{"compound": "Ge9Sn5", "space_group": "R3m", "method": "PBEsol", "elastic tensor component C33 [GPa]": 109.5, "elastic tensor component C44 [GPa]": 29.60, "Voigt-Reuss-Hill Poisson ratio ν_VRH": 0.257, "empirical Vickers hardness estimate [GPa]": 4.862, "polycrystalline longitudinal sound velocity [km s⁻¹]": 4.235, "polycrystalline shear wave velocity [km s⁻¹]": 2.423}
{"compound": "Ca5VO6", "space_group": "C2/m", "system": "-2% uniaxial strain parallel to [010]", "method": "r2SCAN", "remark": "not the ground state", "net magnetic moment μ [μB per atom]": 0.2}
{"compound": "W2Cr3Fe", "space_group": "Amm2", "system": "with the lattice vectors of W2Cr3Mo", "method": "r2SCAN", "remark": "doubtful; without LO-TO splitting", "highest phonon wavenumber at q = 0 (without LO–TO splitting) [cm^-1]": 289}
{"compound": "ordered NaCd0.5Zn1.5Al0.5Ga0.5S4", "space_group": "P1", "method": "PBEsol", "atomic volume [Å3/atom]": 22}
{"compound": "CdZn5S3Se3", "space_group": "P3m1", "method": "PBEsol", "formation energy per atom [eV atom⁻¹]": -0.7}
{"compound": "PtIn4", "space_group": "Pm-3m", "method": "SOGGA", "atomic volume [Å3/atom]": 27}
{"compound": "NaAu2Cl3", "space_group": "I4/mmm", "method": "WC", "computed lowest direct bandgap [eV]": 1.792}
{"compound": "CaWSe4", "space_group": "I41/a", "method": "PBEsol", "average electron effective mass [m_e]": 0.76}
{"compound": "Al2Se5", "space_group": "I4/m", "system": "+1% biaxial (001) strain at constant perpendicular cell length", "method": "r2SCAN+D3(BJ)-ATM", "static εr": 22}
{"compound": "WPt2Cu", "space_group": "Pmmm", "method": "HSE06", "bulk modulus B0 [GPa]": 266}
{"compound": "Ba2ScO3Cl", "space_group": "P4/nmm", "method": "r2SCAN+D3(BJ)-ATM", "atomic volume [Å3/atom]": 19}
{"compound": "CaPdAs2O6", "space_group": "R3", "method": "r2SCAN", "lowest optical phonon frequency at Γ (imaginary shown as negative) [cm^-1]": 57.52, "average high-frequency dielectric constant": 4.721, "n_avg (long-wavelength limit, mean over directions)": 2.173}
{"compound": "high-pressure δ-divanadium pentoxide", "system": "+1.5% biaxial strain parallel to (010)", "experiment": "unstrained V2O5 (Pmmn): smallest direct gap 2.3 eV (powder, diffuse reflectance)", "method": "AM05", "computed lowest direct bandgap [eV]": 1.500}
{"compound": "CaCdAsH", "space_group": "P63mc", "method": "optB88-vdW", "atomic volume [Å3/atom]": 21}
{"compound": "InTiZnGa", "space_group": "Pmmm", "method": "AM05", "density of states within about 0.2 eV of the Fermi energy [states/eV per atom]": 0.312, "average Fermi velocity [10⁵ m/s]": 6.367}
{"compound": "Pt2SiGe2", "space_group": "Cm", "method": "PET-OMat-S (machine-learned potential)", "Voigt–Reuss–Hill shear modulus [GPa]": 26.75, "Young's modulus E in the Hill approximation [GPa]": 72.91, "Voigt-Reuss-Hill Poisson ratio ν_VRH": 0.363, "polycrystalline longitudinal sound velocity [km s⁻¹]": 3.548, "polycrystalline shear wave velocity [km s⁻¹]": 1.647, "Debye temperature from elastic wave velocities [K]": 207.0}
{"compound": "Cs3TlIn2O6", "space_group": "C2/m", "method": "r2SCAN", "average high-frequency dielectric constant": 4.506, "n_avg (long-wavelength limit, mean over directions)": 2.123}
{"compound": "NiMo3Se8", "space_group": "R-3", "method": "MACE-MPA-0 (machine-learned potential)", "atomic volume [Å3/atom]": 19}
{"compound": "Y3CuZn3Si2", "space_group": "P-62m", "method": "PET-OMat-S (machine-learned potential)", "remark": "without LO-TO splitting", "highest phonon wavenumber at q = 0 (without LO–TO splitting) [cm^-1]": 301}
{"compound": "BaMgOS", "space_group": "P63mc", "method": "HSE06", "average electron effective mass [m_e]": 0.31}
{"compound": "LuPd4In", "space_group": "F-43m", "system": "with the lattice vectors of LuCu4In", "method": "LAK", "density of states within about 0.2 eV of the Fermi energy [states/eV per atom]": 0.470}
{"compound": "WCu3", "space_group": "P63/mmc", "system": "with the lattice vectors of WIr3", "method": "HSE06", "computed band gap Eg [eV]": 0.0}
{"compound": "AgGaP2Se4S2", "space_group": "C2", "method": "rVV10", "remark": "doubtful", "mh* (harmonic average over directions) [m_e]": 0.648}
{"compound": "SrZn2Ag3", "space_group": "P6/mmm", "system": "with the lattice vectors of SrMg2Ag3", "method": "SCAN", "density of states within about 0.2 eV of the Fermi energy [states/eV per atom]": 0.288}